Compound & Symmetry & System & Theory & Remark & Result & measured \\
\hline
Ca5V3O12 & P-1 & - & PBE+U & - & maximum local spin moment 1.000 Bohr magnetons & - \\
Na3MoF6 & Fm-3m, No. 225 & at 15 GPa & HSE06@PBE & - & maximum local spin moment 2.421 Bohr magnetons & - \\
Ag2Cu2TeO6 & C2/m, No. 12 & using the Na2Cu2TeO6 cell parameters & PBEsol+U & - & maximum local spin moment 0.686 Bohr magnetons & - \\
Bi2FeAlO6 & R3, No. 146 & - & GGA-PBEsol & not the ground state & maximum local spin moment 3.950 Bohr magnetons & - \\
Rb2CoSi2O6 & C2221 & - & PBE+U & - & maximum local spin moment 2.700 Bohr magnetons & - \\
MgPtMnO4 & Imma & spins ferromagnetic & PBE+U & - & maximum local spin moment 3.788 Bohr magnetons & - \\
clinopyroxene CaCoSi2O6 & - & - & PBE+U & - & maximum local spin moment 2.760 Bohr magnetons & ordered moment 3.3 μB (for Co, neutron powder diffraction) \\
Tl5VF9 & Pmc21 & - & r2SCAN meta-GGA & - & maximum local spin moment 0.970 Bohr magnetons & - \\
NiSnO3 & R-3, No. 148 & - & PBE+U & - & maximum local spin moment 1.790 Bohr magnetons & - \\
hexagonal Gd2O3 & - & -1% biaxial strain parallel to (0001) & WC+U & - & maximum local spin moment 6.993 Bohr magnetons & - \\
Na5Ni9As7 & P-6, No. 174 & - & GGA-PBE & - & maximum local spin moment 0.000 Bohr magnetons & - \\
CoAl2O4 spinel & - & ε_[110] = -2.4%, uniaxial & DFT-LDA & - & maximum local spin moment 2.429 Bohr magnetons; strain energy E_s 4.573 meV atom⁻¹; applied uniaxial stress (σ > 0 for tension) -6.450 GPa & unstrained CoAl2O4 (spinel, Fd-3m): ordered moment 1.9 μB (for Co, 3 K, neutron powder diffraction) \\
Ti4Ru5Ni & P4/mmm, No. 123 & - & GGA-PBE & doubtful & maximum local spin moment 0.631 Bohr magnetons & - \\
Zn2Co3NiO8 & R-3m, No. 166 & - & r2SCAN meta-GGA & - & maximum local spin moment 1.160 Bohr magnetons & - \\
Cu2ReBr6 & - & sheet & GGA-PBE & - & maximum local spin moment 2.195 Bohr magnetons & - \\
Rb2SrCo2F8 & R-3m & - & PBE+U & - & maximum local spin moment 2.740 Bohr magnetons & - \\
MnSe & R-3m, No. 166 & -2% biaxial strain parallel to (0001) & GGA-PBE & - & maximum local spin moment 4.027 Bohr magnetons; strain energy E_s 6.356 meV atom⁻¹; half-trace of the in-plane stress tensor (compression negative) -2.352 GPa & - \\
NaVS2 & P-3m1, No. 164 & - & HSE06 hybrid DFT & - & maximum local spin moment 1.781 Bohr magnetons & - \\
perovskite TiFeO3 & - & - & GGA-PBE & not the ground state & maximum local spin moment 3.596 Bohr magnetons & TiFeO3 (R-3): ordered moment 4 μB (for Fe, approximate, neutron diffraction) \\
TiVO3 & R3c, No. 161 & -0.8% biaxial strain parallel to (11-20) & GGA-PBE & - & maximum local spin moment 2.062 Bohr magnetons; strain energy E_s 1.302 meV atom⁻¹; half-trace of the in-plane stress tensor (compression negative) -2.177 GPa & - \\
PbBiFeTiO6 & Imm2, No. 44 & -1.5% biaxial strain parallel to (100) & LAK & - & maximum local spin moment 4.059 Bohr magnetons & - \\
Na3Fe3TiO8 & P2/m, No. 10 & - & PBE+U & - & maximum local spin moment 4.280 Bohr magnetons & - \\
LiPbTiH6 & I-4m2, No. 119 & - & AM05 & - & maximum local spin moment 0.275 Bohr magnetons & - \\
GdCl3 & P63/m, No. 176 & ε_[0001] = +1%, uniaxial & DFT-LDA & - & maximum local spin moment 6.934 Bohr magnetons & - \\
Mn3VAs3 & C2/m, No. 12 & - & GGA-PBE & - & maximum local spin moment 3.100 Bohr magnetons & - \\
alpha-TeVO4 & P21/c, No. 14 & ε_[100] = +3%, uniaxial & GGA-PBE & - & maximum local spin moment 0.992 Bohr magnetons; strain energy E_s 2.734 meV atom⁻¹; applied uniaxial stress (σ > 0 for tension) 2.453 GPa & - \\
Cr2Sb2Fe2O9 & P21/c, No. 14 & - & PBE+U & - & maximum local spin moment 4.200 Bohr magnetons & - \\
HfMnP & Pnma, No. 62 & - & GGA-PBE & - & maximum local spin moment 1.950 Bohr magnetons & - \\
K2MnSi3O9 & R3, No. 146 & - & r2SCAN meta-GGA & - & maximum local spin moment 2.930 Bohr magnetons & - \\
MgCoO2 & R3m, No. 160 & - & LAK & not the ground state & maximum local spin moment 2.643 Bohr magnetons & - \\
VSnS4 & P3m1, No. 156 & - & r2SCAN meta-GGA & - & maximum local spin moment 1.224 Bohr magnetons & - \\
Ba3Mn2O8 & R-3m & - & HSE06 hybrid DFT & - & maximum local spin moment 1.786 Bohr magnetons & - \\